Computed values

r2SCAN meta-GGA gives monoclinic SrPt₃Sb₂ (#12) a volume of 22 Å³/atom. r2SCAN meta-GGA gives V2Ni3 (Cmcm) a volume of 11 Å³/atom. r2SCAN+rVV10 gives K3YAc2S6 (C2/m) a volume of 29 Å³/atom. r2SCAN meta-GGA predicts that TmNiB4 (Pbam) has a volume of 9 Å³/atom. r2SCAN+rVV10 gives tetragonal CaBi₂Cu₂O₄Se₂ (#139) a volume of 17 Å³/atom. r2SCAN meta-GGA predicts that Rh2InGa (P4/mmm) has a volume of 15 Å³/atom. r2SCAN meta-GGA gives monoclinic Ca₈PdAg₂ (#8) a volume of 33 Å³/atom. r2SCAN meta-GGA predicts that TiPd4Zn2Ga (P4/mmm) has a volume of 14 Å³/atom. r2SCAN+U gives monoclinic ferrosoferric oxide (Fe₃O₄) (#4) a volume of 11 Å³/atom. Experimentally, Fe3O4 (Fd-3m) has a volume of 10.50 Å³/atom (diffraction). r2SCAN meta-GGA gives tetragonal ThCoSiC (#129) a volume of 15 Å³/atom. r2SCAN meta-GGA predicts that tetragonal Hf₅Zn₄Al (#123) has a volume of 18 Å³/atom. r2SCAN meta-GGA predicts that hexagonal YRh₃Cu₂ (#191) has a volume of 16 Å³/atom. r2SCAN meta-GGA gives monoclinic Co₂Pt (#12) a volume of 12 Å³/atom. r2SCAN meta-GGA predicts that monoclinic Ba₂Cd(HPO₄)₂(H₂PO₄)₂ (#14) has a volume of 12 Å³/atom. In experiments on it, the volume is 11.49 Å³/atom (diffraction). r2SCAN meta-GGA predicts that orthorhombic Sr₃AlSn₂ (#62) has a volume of 35 Å³/atom. r2SCAN+rVV10 gives orthorhombic Na₂LiTlBr₄ (#63) a volume of 28 Å³/atom.